Simulation summary

## Na2MgSb2 in P4/mbm, no. 127
r2SCAN results
net spin moment: 0.0 μB per atom

## Lu2Ni2Pb in Immm, no. 71
r2SCAN results
net spin moment: 0.0 μB per atom

## Er3Pd2Al3Ge in P-62m
PBE results
remark: 4f moments left out
net spin moment: 0.0 μB per atom

## CsRuP in P4/nmm, no. 129
PBE results
net spin moment: 0.0 μB per atom

## HoRh2Si2 in I4/mmm, no. 139
r2SCAN results
remark: 4f moments left out
net spin moment: 0.0 μB per atom

## PtSnI8 in C2, no. 5
r2SCAN+rVV10 results
net spin moment: 0.0 μB per atom

## BaMgF4 in P-62m
r2SCAN results
net spin moment: 0.0 μB per atom

## La2FeRhO6 in P21/c
PBE results
net spin moment: 0.0 μB per atom

## CaDyV2O6 in P2_1, no. 4
r2SCAN+U results
remark: 4f moments left out; the magnetic order is undecided
net spin moment: 0.3 μB per atom

## Li2NdSi2 in P4/mmm, no. 123
PBE results
remark: 4f moments left out
net spin moment: 0.0 μB per atom

## matlockite-type BaBrF in P4/nmm, no. 129
PBE0 results
net spin moment: 0.0 μB per atom

## Fe2NiAl in P4_2/mmc, no. 131
PBE results
net spin moment: 1.1 μB per atom
experimental value: Fe2NiAl (inverse Heusler, Hg2CuTi type, F-43m): saturation moment per atom = 1.115 μB (SQUID magnetometry)